DFT results

formula; symmetry; method; atomic volume [Å3/atom]; observed
CuPt-ordered Ga₂AsSb; -; PBE; 27; -
Cd5Se4Te; F222; Stillinger-Weber (force field); 29; -
WHf2MoS5Se3; Pm; PBE+D3(BJ); 20; -
CuAu-ordered GaInP₂; P-4m2, tetragonal; GFN1-xTB (tight binding); 24; -
Cu₂Na₃F₅; I4/mmm, tetragonal; PBEsol; 12; -
delafossite copper indium oxide; R-3m, rhombohedral; PBE+U; 15; volume 13.60 Å³/atom (diffraction)
NiCo₂S₄ (nickel cobalt sulfide); Fd-3m, cubic; LDA; 14; -
AlB₃Sb₄; P-43m, cubic; PBEsol; 21; -
AlGa₂As₂N; Pm, monoclinic; PBEsol; 18; -
BiLi₉Sb₂; Immm, orthorhombic; PBE; 18; -
Mo₃TiS₆Se₂; Cm, monoclinic; PET-MAD-S 1.6+D3(BJ) (machine-learned potential); 19; -
Zr₂HfN₃; Immm, orthorhombic; PET-OMAD-S (machine-learned potential); 12; -